Calculated properties

Formula & Symmetry & System & measured & Method & Remark & Result \\
\hline
GaAl2AsSb2 & #156 & - & - & PET-OMat-S (machine-learned potential) & - & energy of formation -0.22 eV per atom \\
Ga3AlN4(11-20) surface & #156 & 4.8 Å thick & - & HSE06@PBE & - & ionization potential 6.37 eV \\
γ-Ge3N4 & - & - & Ge3N4 (phase not stated): formation enthalpy = -61.9 kJ/mol (298 K) & rSCAN & doubtful: it includes the strain energy of another functional's geometry & energy of formation -0.08 eV per atom \\
TiNbN2 & P-6m2 & (11-20) surface, 8.7 Å film & - & GGA-PBE & - & density of states within about 0.2 eV of the Fermi level 0.658 states/eV per atom \\
PdSbSe & P213 & P substituting for Se, 1 in 8 & - & PW91 & - & density of states within about 0.4 eV of the Fermi level 0.397 states/eV per atom \\
Cs7KF8 & #225 & - & - & r²SCAN & - & energy of mixing from CsF and KF in the Fm-3m structure 15.57 meV/atom \\
NbMoAl10 & #148 & Ta substituting for Mo (TaMo), site fraction 1/4 & - & r²SCAN+rVV10 & - & substitution energy 0.31 eV \\
cubic perovskite SrTaO3 & Pm-3m & - & SrTaO3 (Pm-3m): a = 4.05 Å (film, 74 nm, FFT of cross-sectional TEM image) & GGA-PBEsol & - & lattice constant a 4.023 Å; density 8.075 g/cm³; mean distance to the nearest neighbour 2.178 Å; mean distance from Ta to its 6 nearest neighbours 2.011 Å \\
wurtzite InP(11-20) surface & #186 & 4.2 Å thick & InP (zincblende, F-43m): electron affinity = 4.35 eV (300 K) & vdW-DF-cx & - & electron affinity 3.52 eV \\
BaPCl & #9 & S substituting for Cl (SCl), 25% S-doped, at a (001) biaxial strain of -3% (ordered structure's axes) & - & GGA-PBEsol & doubtful & net spin moment of the cell 0.308 μB; largest spin moment on one atom 0.077 μB \\
Pt2Ni2GeSi3 & #6 & neutral Si vacancy (VSi) (next to 4 Ni, 2 Pt and 2 Si), cell size N_atoms = 32 & - & PW91 & - & density of states within about 0.4 eV of the Fermi level 0.270 states/eV per atom \\
Au6Ag & C2/m & (001) surface, 12.7 Å film & - & EAM (force field) & - & surface energy 1.28 J/m² \\
SnGe7 & #8 & As substituting for Sn (AsSn), site fraction 1/4 & - & MACE-MPA-0 (machine-learned potential) & - & substitution energy -0.11 eV \\
BaSc2HfO6 & #26 & - & - & GGA-PBEsol & - & volume 12.5 Å³ per atom \\
MgGeN2 & #156 & - & - & GGA-PBE & - & shear modulus (Hill average) 69.71 GPa; Young's modulus (Hill average) 176.8 GPa; elastic constant C11 234.7 GPa; elastic constant C12 88.47 GPa; elastic constant C13 58.95 GPa; elastic constant C33 262.8 GPa \\
BeBrCl & #46 & - & - & GW (G0W0 from PBEsol) & - & theoretical band gap 8.26 eV \\
WMoSe3Te & #156 & vanadium substituting for Mo, site fraction 1/4 & - & rev-vdW-DF2 & - & substitution energy 0.07 eV \\
rhombohedral BiFeO3 & - & - & ordered moment = 3.8 μB (for Fe, approximate) & HSEsol & - & theoretical widest gap near the Fermi level 3.325 eV; theoretical gap between filled and empty levels 3.325 eV; largest spin moment on one atom 4.118 μB \\
TiGeSi(001) surface & #15 & 8.6 Å thick & - & GGA-PBEsol & - & mean distance to the nearest neighbour 2.540 Å; distance between the film's outermost nuclei 6.844 Å; shortest distance between two atoms 2.458 Å \\
karrooite (MgTi2O5) & Cmcm & (010) surface, 9.8 Å film & bulk MgTi2O5 (pseudobrookite, Cmcm): band gap = 3.4 eV & TPSS & - & theoretical smallest direct gap 2.718 eV \\
FeNiCu(11-20) surface & #156 & 5.0 Å thick & - & GGA-PBEsol & - & net moment 1.13 μB per atom \\
2H epsilon-GaSe & - & isolated sheet, 4L & - & PBE+D3(BJ) & - & cleavage energy 0.30 J/m² \\
Cs3RbPt2Cl12 & #115 & - & - & r²SCAN & - & energy of mixing from Cs2PtCl6 and Rb2PtCl6 in the Fm-3m structure 1.622 meV/atom \\
Ru7Au & #25 & long dopant–dopant distance & - & LDA & - & density of states within about 0.4 eV of the Fermi level 1.010 states/eV per atom \\